Simulation summary

PbSrTi2O6 (Fm-3m) was studied in DFT (PBE), where its effective mass of electrons equals 0.63 m₀.

CGSe (Pmn2_1, no. 31) was studied in PET-OMAD-S (machine-learned potential), where its energy relative to the I-42d ordering equals 54.13 meV/atom.

Within DFT (PBE), Ge (P43212) (remark: without LO-TO splitting) is found to have a highest optical phonon frequency at Γ of 271 cm^-1. In experiments on Ge (diamond, Fd-3m), the highest zone-centre phonon is 300.7 cm⁻¹ (single crystal, 298 K, Raman scattering).

HInO2 (Pa-3) (started as Pa-3) was studied in DFT (PBE) (remark: doubtful: it includes the strain energy of another functional's geometry), where its energy difference ΔE with respect to the Pmn21 phase equals 39.78 meV/atom.

CsCl-type ZrRu was studied in r2SCAN meta-GGA, where its mean atomic volume equals 17 Å^3/atom. Experiment gives it a volume of 17.16 Å³/atom (diffraction).

Within vdW-DF-cx, ZrSi (P63/mmc) is found to have an E_form of -0.2 eV atom⁻¹. In the lab, ZrSi (phase not stated) shows a formation enthalpy of -155 kJ/mol, or -0.802 eV/atom (298 K).

NiCuAl2 (P4/mmm) was studied in DFT-LDA, where its N(E) within ~0.2 eV of E_F equals 0.237 states/eV per atom and its average Fermi velocity equals 9.060 10⁵ m/s.

Within DFT (PBE), NbMnFe4 (P-6m2, no. 187) is found to have an E_form of -0.1 eV atom⁻¹.

Within PET-OMat-S+D3(BJ) (machine-learned potential), magnesium diselenite (C2/c, no. 15) (uniaxially strained by -1.2% along [001]) is found to have a mean atomic volume of 13 Å^3/atom.

Within DFT (PBE), Ni4GeSi3 (R3) is found to have a mean atomic volume of 12 Å^3/atom.

CdB2HfO6 (R-3, no. 148) was studied in DFT (PBEsol), where its E_form equals -2.5 eV atom⁻¹.

Within PET-OMat-S (machine-learned potential), Fe2CoMn2 (I4mm, no. 107) (remark: without LO-TO splitting) is found to have a highest optical phonon frequency at Γ of 273 cm^-1.

Zr3TiN4 (R-3m, no. 166) (-2% isotropic strain within the (0001) plane) was studied in PET-OMat-S (machine-learned potential), where its mean atomic volume equals 11 Å^3/atom.

W3Mo2C5 (Cm, no. 8) was studied in DFT (PBEsol), where its mean atomic volume equals 10 Å^3/atom.

Within DFT (PBEsol), NbSiC2 (P3m1, no. 156) is found to have an E_form of 0.0 eV atom⁻¹.

Within MS2, TaRuCu2 (P4/mmm, no. 123) is found to have an E_form of 0.0 eV atom⁻¹.

AgIn (P4/mmm, no. 123) (in the CuIn lattice) was studied in DFT (PBE), where its nearest-neighbor distance averaged over all atoms equals 2.868 Å and its average distance from the Ag site to its 12 nearest neighbors equals 2.953 Å.

Within DFT-LDA, In2AlAsSb2 (Imm2, no. 44) (+3.6% biaxial strain in (100), no Poisson relaxation) is found to have an energy difference ΔE with respect to the unstrained lattice of 26.11 meV/atom and a direction-averaged in-plane stress σ_ip (positive for tension) of 3.890 GPa.

CoTe (P63/mmc) (at 1 GPa) was studied in DFT (PBEsol), where its N(E) within ~0.2 eV of E_F equals 0.780 states/eV per atom and its average Fermi velocity equals 3.782 10⁵ m/s.

GaAl2Sb3 (I-4m2, no. 119) (uniaxially strained by +0.5% along [001]) was studied in r2SCAN meta-GGA, where its effective mass of electrons equals 0.12 m₀.

Ta3Re7 (P3m1, no. 156) was studied in MACE-MPA-0 (machine-learned potential), where its E_form equals 0.1 eV atom⁻¹.

rock-salt TiN (Fm-3m) (+1.5% uniaxial strain along [111]) was studied in DFT (PBE), where its N(E) within ~0.2 eV of E_F equals 0.431 states/eV per atom, its average Fermi velocity equals 6.904 10⁵ m/s, its energy difference ΔE with respect to the unstrained lattice equals 2.563 meV/atom and its σ (uniaxial, tension positive) equals 5.932 GPa.

LaSn3 (Pm-3m) (on the lattice of LaPb3) was studied in PBE+D3, where its N(E) within ~0.2 eV of E_F equals 0.609 states/eV per atom, its G_VRH equals 19.64 GPa, its aggregate Young's modulus Y (VRH) equals 50.63 GPa, its C11 equals 58.84 GPa, its C12 equals 30.54 GPa and its C44 equals 24.47 GPa. As measured, unstrained LaSn3 (Pm-3m) has a Young's modulus of 64 GPa (nanoindentation), a C11 of 70.5 GPa (295 K, inelastic neutron scattering), a C12 of 42 GPa (295 K, inelastic neutron scattering) and a C44 of 33.5 GPa (295 K, inelastic neutron scattering).

TlAsGe2N4 (I-4, no. 82) (P = 4 GPa) was studied in DFT (PBEsol), where its mean atomic volume equals 13 Å^3/atom.